Crystal & Symmetry & Case & Functional & Remark & Result & experiment \\
\hline
GaInN2 & P-4m2 & - & SevenNet-l3i5 (machine-learned potential) & - & volume 13.8 Å³/atom & - \\
CaMn2O12Si4 & C2 & - & r2SCAN & - & volume 11.2 Å³/atom & - \\
AlB4P5 & Cm & - & PET-OMAD-S (machine-learned potential) & doubtful: the cell isn't fully relaxed & lowest optical phonon at the zone centre (negative if imaginary) 159.1 cm⁻¹ & - \\
BaCuH3 & Pm-3m & - & PBEsol & - & volume 11.6 Å³/atom & - \\
Ga3NPAs & Cm & - & PBEsol & - & density of states within about 0.2 eV of the Fermi level 0.017 states/eV per atom & - \\
GeHfO3 & Amm2 & - & PBE & - & hole mass (harmonic mean over directions) 0.845 m_e & - \\
rock-salt BaS & - & at 1 GPa & rSCAN & - & calculated band gap 2.53 eV & BaS (Fm-3m) at ambient pressure: band gap 4.0 eV \\
GeO8Ti3 & C2/m & - & PBEsol & - & hole mass (harmonic mean over directions) 2.038 m_e; shear modulus (Hill average) 115.9 GPa; Young's modulus (Hill average) 297.3 GPa; Poisson's ratio (Hill average) 0.283; longitudinal speed of sound in a polycrystal 9.019 km/s & - \\
N3NbV2 & P-3m1 & on the lattice of Hf2NbN3 & PBEsol & - & density of states within about 0.2 eV of the Fermi level 0.946 states/eV per atom & - \\
SbVSe4 & P-6m2 & spins alternating (0001) planes & SCAN & - & magnetic moment 0.00 μB/atom & - \\
BrI7Pb2Sn2 & - & nanosheet, +4% biaxial strain in its plane & PBE & doubtful & electron affinity 4.32 eV & - \\
AlB3N4 & Imm2 & at 1 GPa & r²SCAN+D3(BJ) & - & volume 10.0 Å³/atom & - \\
Ba2TiSnO6 & P4/mmm & -1.6% biaxial strain in the (100) plane & r2SCAN & doubtful & hole mass (harmonic mean over directions) 1.196 m_e & - \\
Mn3Ni3Sn2 & Amm2 & -2.4% biaxial strain in the (001) plane & PBEsol & - & density of states within about 0.2 eV of the Fermi level 0.819 states/eV per atom; spin polarisation near the Fermi level -4.60 %; largest spin moment on one atom 2.227 μB; energy relative to the unstrained cell 12.26 meV/atom; mean in-plane stress, positive in tension -6.704 GPa & - \\
CoNiAl2 & Pm & +0.8% biaxial strain in the (001) plane & PET-OMat-S (machine-learned potential) & - & volume 12.5 Å³/atom & - \\
FeNi & R-3m & - & EAM (force field) & - & volume 10.6 Å³/atom & FeNi (P4/mmm): volume 11.49 Å³/atom (diffraction) \\
Ge2Sc2Te5 & P-3m1 & at 4 GPa & rev-vdW-DF2 & doubtful & electron effective mass 0.44 m_e & - \\
CdCl2-type Cl2Ni & - & at 4.5 GPa & LDA & - & magnetic moment 0.67 μB/atom & - \\
BaS6SnTi2 & P4/mmm & at 2 GPa & PET-OMat-S (machine-learned potential) & - & volume 21.5 Å³/atom & - \\
Ge3Si & Pmn21 & - & PBEsol & - & longest distance from Ge to its first shell of neighbours 2.470 Å & - \\
α-Sn & - & - & PET-OMat-S (machine-learned potential) & - & volume 36.8 Å³/atom & volume 34.19 Å³/atom (diffraction) \\
HfZrTi2Si8 & Amm2 & - & r²SCAN+SOC & - & density of states within about 0.4 eV of the Fermi level 0.243 states/eV per atom & - \\
B3Co2Mo & Pmc2_1 & - & PBE & - & formation energy 0.05 eV/atom & - \\
InS & Pnnm & - & r2SCAN & - & calculated band gap 1.79 eV & band gap 2.07 eV (β, orthorhombic, indirect) \\
NaO3Ti2 & P-3m1 & - & MACE-MPA-0 (machine-learned potential) & - & volume 10.5 Å³/atom & - \\
CN3TaV2W & P3m1 & - & PBE & - & calculated band gap 0.00 eV & - \\
SrVP2 & Cmce & - & r2SCAN & - & density 3.530 g/cm³; mean distance to the nearest neighbour 2.437 Å; lattice constant a 6.585 Å; lattice constant b 12.88 Å; lattice constant c 8.901 Å; mean distance from the P site to its 2 nearest neighbours 2.258 Å & - \\
Co3O5Si & Pmn2_1 & - & r2SCAN & - & magnetic moment 0.00 μB/atom & - \\
As2KMg2Na & P4mm & - & PET-OMAD-S (machine-learned potential) & without LO-TO splitting & highest zone-center phonon 299 cm-1 & - \\
GeHfO4 & Cmmm & - & GW (G0W0 from PBE) & - & calculated smallest direct gap 3.369 eV & - \\
AlGa6InN8 & Cm & +3% uniaxial strain along [100] & PBEsol+D3(BJ) & - & electron effective mass 0.15 m_e & - \\
CMn3Sn & Pm-3m & - & RPBE & doubtful: it includes the strain energy of another functional's geometry & formation energy 0.04 eV/atom & - \\